Calculated properties

Task: estimate the MACE-MPA-0 (machine-learned potential) result for PtPd3Si4 in R3.
Answer: cell volume per atom 14 A^3/atom

Q: What does DFT (PBEsol) give for L10 TiGa?
A: The cell volume per atom is 15 A^3/atom.

Task: estimate the DFT (PBE) result for ordered GaP0.5Sb0.5 in R3m.
Answer: cell volume per atom 25 A^3/atom

Task: estimate the DFT (PBEsol) result for ordered W0.75Mo0.25O3 in Pmm2.
Answer: cell volume per atom 14 A^3/atom

Task: estimate the revPBE result for HgSnN2 in R3m (+1.2% uniaxial strain along [11-20]).
Answer: cell volume per atom 18 A^3/atom

As measured, CuGaO2 (R-3m) has a volume of 11.32 Å³/atom (diffraction).
Q: What does revPBE+U give for copper(I) gallium oxide in R3m?
A: The cell volume per atom is 13 A^3/atom.

Q: What does DFT (PBEsol) give for CoPtNi2Si4 in Pm (+1% biaxial strain in the (001) plane)?
A: The cell volume per atom is 13 A^3/atom.

Task: estimate the SevenNet-0 (machine-learned potential) result for CuFeNi6 in Cmmm.
Answer: cell volume per atom 11 A^3/atom

Q: What does PET-OMat-S (machine-learned potential) give for Mg3Li2Au in P-3m1 (+0.75% biaxial strain in the (10-10) plane)?
A: The cell volume per atom is 18 A^3/atom.

Task: estimate the SevenNet-0 (machine-learned potential) result for CuNi2S4 in Fd-3m.
Answer: cell volume per atom 16 A^3/atom

In the lab, ZnCO3 (R-3c) shows a volume of 9.39 Å³/atom (diffraction).
Q: What does DFT (PBE) give for smithsonite (zinc(II) carbonate) in R-3c?
A: The cell volume per atom is 10 A^3/atom.

Q: What does DFT (PBEsol) give for CaLa2S4 in I-42d (+1% biaxial strain in the (001) plane)?
A: The cell volume per atom is 23 A^3/atom.